First-principles data

rhombohedral AlCu (space group R-3m); PBEsol; density of states within about 0.4 eV of the Fermi level: 0.329 states/eV per atom
α-Ta2C, -1% biaxial strain in the (0001) plane; PBEsol; lowest optical phonon at the zone centre (negative if imaginary): 130.5 cm⁻¹
rhombohedral Ti3V2CN4 (space group R-3m); LDA; formation energy: -1.70 eV/atom
tetragonal ordered PbHf0.5Ti0.5O3 (space group I4/m), +0.8% biaxial strain in the (001) plane; PET-MAD-S 1.6+D3(BJ) (machine-learned potential); volume: 13.0 Å³/atom
IrCu2Al6 (space group P2/m); PET-OMAD-S (machine-learned potential); bulk modulus: 111 GPa
orthorhombic CaMg3H8 (space group Immm), at 4.5 GPa; PBEsol; longest distance from H to its first shell of neighbours: 2.281 Å; change in volume: -8.242 %
trigonal ordered Sn0.2Si0.8C (space group P3m1); PBEsol; mean electron effective mass: 0.33 m_e
orthorhombic LaPdInGa (space group Cmmm); MACE-MPA-0 (machine-learned potential); lowest optical phonon at the zone centre (negative if imaginary): 51.51 cm⁻¹
orthorhombic Sr2BiNbO6 (space group Pmm2), at 4 GPa; SevenNet-0 (machine-learned potential); volume: 16.4 Å³/atom
monoclinic ordered In0.5GaAl0.5O3 (space group Cm), +1.6% biaxial strain in the (001) plane; HSE06@PBE; calculated band gap: 3.87 eV
trigonal CsCu3S2 (space group P-3m1); PBE (remark: doubtful); lattice constant c: 6.754 Å; shortest distance from Cs to its first shell of neighbours: 3.638 Å; longest distance from Cs to its first shell of neighbours: 3.638 Å
hexagonal TiCoGe (space group P-62m); PBEsol; formation energy: -0.67 eV/atom
rhombohedral LuAlO3 (space group R3c), +1.6% biaxial strain in the (0001) plane, other dimensions held; PBEsol; lowest optical phonon at the zone centre (negative if imaginary): 102.2 cm⁻¹; mean electronic relative permittivity: 4.187; long-wavelength refractive index (mean over directions): 2.046; birefringence (extraordinary less ordinary index): -0.047; vs expt.: unstrained LuAlO3 (Pnma): refractive index 1.94 (298 K, Ce-activated)
monoclinic ordered Mg0.5Cd0.25Hg0.25Te (space group Cm); MACE-MPA-0 (machine-learned potential); volume: 35.8 Å³/atom
rhombohedral Na2NbNO6 (space group R32); PBE (remark: doubtful: it includes the strain energy of another functional's geometry); formation energy: -1.38 eV/atom
monoclinic HfMoZrNbO8 (space group P2); r2SCAN; density of states within about 0.4 eV of the Fermi level: 0.132 states/eV per atom; spin polarisation near the Fermi level: 66.24 %; largest spin moment on one atom: 2.301 μB
rhombohedral Rb2TeCl3Br3 (space group R3m); r2SCAN+rVV10; hole mass (harmonic mean over directions): 1.583 m_e
tetragonal LaYPt4Ga4 (space group P4mm), at 8 GPa; PBEsol; lattice constant a: 4.077 Å; lattice constant c: 10.56 Å; density: 12.18 g/cm³; mean distance to the nearest neighbour: 2.578 Å; shortest distance from Pt to its first shell of neighbours: 2.371 Å; longest distance from Pt to its first shell of neighbours: 2.515 Å
trigonal SnPt3SSe7 (space group P3m1); PBE; density of states within about 0.4 eV of the Fermi level: 0.203 states/eV per atom
Co4TiZrSi4 (space group C2/m); PET-OMat-S (machine-learned potential); lowest optical phonon at the zone centre (negative if imaginary): 106.6 cm⁻¹
bixbyite Y2O3; PBEsol; volume: 14.6 Å³/atom; vs expt.: volume 14.87 Å³/atom (diffraction)
orthorhombic FeCo3 (space group Cmmm); PBEsol; volume: 10.6 Å³/atom
rock-salt CsI, -1.5% biaxial strain in the (001) plane; GW (G₀W₀@PBE); calculated band gap: 6.00 eV; vs expt.: unstrained CsI (Pm-3m): band gap 6.4 eV (host lattice of activated phosphor)
tetragonal SnSi2Ge3 (space group I-4m2); PBEsol; shear modulus (Hill average): 46.43 GPa; Young's modulus (Hill average): 114.1 GPa; elastic constant C11: 140.1 GPa; elastic constant C12: 22.73 GPa; elastic constant C13: 47.22 GPa; elastic constant C33: 116.7 GPa
fcc Co; PBE; lattice constant a: 3.518 Å; density: 8.990 g/cm³; mean distance to the nearest neighbour: 2.488 Å; shortest distance from Co to its first shell of neighbours: 2.488 Å; longest distance from Co to its first shell of neighbours: 2.488 Å; vs expt.: a = 3.544 Å (β, face-centered cubic, powder, 291 K, annealed at 793-823 K and quenched, X-ray diffraction), density 8.8 g/cm³ (fcc, 298 K)
CdZnS2 (space group P-4m2); PBEsol; calculated smallest direct gap: 1.375 eV
rhombohedral Sb (space group R-3m); PBEsol; volume: 29.9 Å³/atom; vs expt.: volume 30.14 Å³/atom (diffraction)
tetragonal ordered Sc0.6In0.2Ga0.2N (space group I4mm); PET-OMAD-S (machine-learned potential); formation energy: -1.20 eV/atom
rhombohedral ordered MgZr0.5Ti0.5S3 (space group R3), -3% uniaxial strain along [11-20]; PBE; lattice constant a: 6.363 Å; lattice constant c: 17.61 Å; density: 3.133 g/cm³; mean distance to the nearest neighbour: 2.461 Å; shortest distance from Ti to its first shell of neighbours: 2.377 Å; longest distance from Ti to its first shell of neighbours: 2.517 Å
cubic WO3 (space group Pm-3m), -1% biaxial strain in the (001) plane; PET-OMAD-S (machine-learned potential); volume: 13.5 Å³/atom; vs expt.: unstrained WO3 (P21/c): volume 13.22 Å³/atom (diffraction)
cubic Mg3Cu3P4 (space group P-43m); PBE; volume: 18.1 Å³/atom
monoclinic Fe5Co3 (space group C2/m), +1.2% biaxial strain in the (001) plane; PBEsol; net magnetic moment: 2.24 μB/atom